Within DFT (r2SCAN), zinc-blende CdTe (space group F-43m) (-1% biaxial strain in the (110) plane) (remark: without LO-TO splitting) is found to have a highest phonon wavenumber at q = 0 (without LO–TO splitting) of 139 cm⁻¹. When unstrained CdTe (F-43m) is measured, the highest zone-centre phonon is 141 cm⁻¹ (Raman scattering).
Within DFT-PBEsol, Ca1 Ge1 In1 Rh3 (space group P-6m2) (remark: without LO-TO splitting) is found to have a highest phonon wavenumber at q = 0 (without LO–TO splitting) of 276 cm⁻¹.
LiCdPO4 (space group I-4) was studied in TASK, where its electron effective mass equals 0.64 m_e.
Within DFT-PBEsol, MgZn3Te4 (space group P-4m2) is found to have a calculated E_gap of 1.39 eV. Experimentally, MgZn3Te4 (alloy, F-43m) has a band gap of 2.4 eV (UV-vis-NIR transmittance).
PdSe2 (space group P21/c) (+1% biaxial strain in the (001) plane) was studied in r2SCAN+rVV10, where its frequency of the lowest Γ-point optical mode (negative values denote imaginary frequencies) equals 75.73 cm⁻¹.
Within DFT (r2SCAN), zinc molybdate (ZnMoO₄) (space group I4₁/a) (remark: without LO-TO splitting) is found to have a highest phonon wavenumber at q = 0 (without LO–TO splitting) of 871 cm⁻¹. Experiment gives ZnMoO4 (P2/c) a highest zone-centre phonon of 878 cm⁻¹ (powder, FT-Raman).
Within DFT (LDA), Ga1 In2 N3 (space group P-3m1) is found to have a hole effective mass mh* harmonically averaged over directions of 0.585 m_e.
Within DFT (LDA), Ga1 O2 Se1 Y1 (space group P4mm) is found to have a formation energy from the elements of -2.50 eV atom⁻¹.
C1 Ta2 Zr1 (space group Cmmm) (+1% (001) biaxial strain) was studied in DFT-PBEsol, where its density of states within about 0.2 eV of the Fermi energy equals 0.509 states/eV per atom, its ⟨vF⟩ equals 3.561 10⁵ m/s, its strain-induced change in total energy equals 4.365 meV per atom and its mean in-plane stress σ∥ (positive = tensile) equals 4.296 GPa.
Cd2 Pb2 S5 Sn1 (space group R3m) was studied in PET-OMat-S+D3(BJ) (machine-learned potential), where its single-crystal elastic constant C44 equals 33.97 GPa, its Hill-averaged Poisson ratio equals 0.309, its longitudinal sound velocity vl (polycrystalline) equals 3.882 km/s, its speed of sound (shear waves, polycrystal) equals 2.041 km/s and its Debye characteristic temperature from elastic data equals 238.5 K.
Within DFT-PBEsol, C1 O8 Ti3 (space group P1) is found to have a mean atomic volume of 19.3 Å³/atom.
Cd1 Mg2 S4 Zn1 (space group I-4) was studied in MACE-MPA-0 (machine-learned potential), where its frequency of the lowest Γ-point optical mode (negative values denote imaginary frequencies) equals 78.31 cm⁻¹.
Within rVV10, Nb4 Se1 Te1 (space group Imma) is found to have a formation energy from the elements of -0.36 eV atom⁻¹.
Ba1 Bi1 Ni1 O6 (space group P312) (same cell size and shape as BaPtBiO₆) was studied in hybrid DFT (HSE06), where its net spin moment equals 0.11 Bohr magnetons per atom.
Cd1 Sb4 Sn2 Zn1 (space group I-4) was studied in DFT (r2SCAN), where its volumetric mass density equals 5.636 g/cc, its ⟨dNN⟩ equals 2.723 angstrom, its a-axis length equals 6.431 angstrom, its c-axis length equals 12.86 angstrom and its average of the 4 shortest interatomic distances from the Zn site equals 2.659 angstrom.
Within DFT (LDA), Co1 Rh1 Ru2 (space group P2/m) is found to have a mean atomic volume of 12.4 Å³/atom.
Within AM05, As1 Ir2 La1 Si1 (space group I4mm) is found to have a formation energy from the elements of -0.91 eV atom⁻¹.
Within DFT-PBEsol, NiAs-type scandium monotelluride is found to have a mean atomic volume of 24.5 Å³/atom.
C1 Mo3 N3 Ti1 (space group Pm-3m) (same cell size and shape as TiNb₃CN₃) was studied in DFT (r2SCAN), where its calculated E_gap equals 0.00 eV.
KLiCu2Br4 (space group I222) was studied in DFT (r2SCAN), where its formation energy from the elements equals -1.18 eV atom⁻¹.
Ti3MoCuNi (space group I4/mmm) (+2% biaxial strain in the (110) plane) was studied in DFT-PBEsol, where its mean atomic volume equals 14.4 Å³/atom.
Within DFT-PBEsol, Ca1 F6 Pb2 (space group Immm) is found to have a calculated minimum direct energy gap of 4.655 eV.
Hf1 In3 Nb2 Ti6 (space group Cmmm) was studied in DFT-PBEsol (remark: without LO-TO splitting), where its highest phonon wavenumber at q = 0 (without LO–TO splitting) equals 245 cm⁻¹.
Within r2SCAN+D3(BJ), As2 Fe1 O1 (space group Pmc2₁) (ε_[100] = -2.4%, uniaxial) is found to have a mean atomic volume of 18.9 Å³/atom.